Calculated properties

HfSnS2Te2 [Pm, no. 6] by GGA-PBEsol => near-Fermi-level density of states (DOS, window half-width ≈ 0.2 eV) 0.278 states/eV per atom
Mn3Ge [Pm-3m, no. 221], (111) slab, 8.3 Å thick by GGA-PBE => magnetic moment per atom 1.46 Bohr magnetons per atom
ZrSnSe4 [P2/m], sheet, 2 layers by LDA => near-Fermi-level density of states (DOS, window half-width ≈ 0.2 eV) 0.247 states/eV per atom
B2NP [R3m], (11-20) surface, 7.2 Å film by GGA-PBEsol => electron affinity (EA) 4.93 eV
GeBi2S2Te2 [R3m, no. 160] by GGA-PBE => electron band mass 0.20 m_e
TiNiSi2 [Pmn21, no. 31] by GGA-PBEsol => near-Fermi-level density of states (DOS, window half-width ≈ 0.2 eV) 0.369 states/eV per atom
Fe4Ni [C2/m, no. 12], (100) slab, 5.7 Å thick by revPBE => magnetic moment per atom 2.36 Bohr magnetons per atom
GeSc2S4 [I-4m2, no. 119], (100) slab, 5.2 Å thick by LDA => E_vac − E_VBM 5.12 eV
PdSn4 [Ccce, no. 68] by GGA-PBE => E_form -0.23 eV per atom [experiment: formation enthalpy -135 kJ/mol]
anti-CdI2-type dititanium oxide [P-3m1, no. 164], (10-10) slab, 7.7 Å thick by LDA => near-Fermi-level density of states (DOS, window half-width ≈ 0.2 eV) 1.352 states/eV per atom
Ga2AlAs3 [P3m1, no. 156], (11-20) slab, 8.1 Å thick by GGA-PBEsol => electron affinity (EA) 4.08 eV
magnesium telluride (MgTe) [P63mc, no. 186], (10-10) slab, 12.0 Å thick by GGA-PBE => surface energy σ 0.37 J m-2